Calculated properties

Hg3Zn3S4Se2 (space group #156), uniaxially strained by +0.75% along [11-20] by PET-OMat-S+D3(BJ) (machine-learned potential) => volume 23.7 Å³ per atom
Y4SnBiS2 (space group P2/m) by r²SCAN => volume 26.0 Å³ per atom
TaMoCo3Cu (space group #160) by GGA-PBEsol => volume 12.1 Å³ per atom
CaTiO3 (space group #99) by LDA => volume 11.2 Å³ per atom [experiment: CaTiO3 (Pnma): volume 11.18 Å³/atom (diffraction)]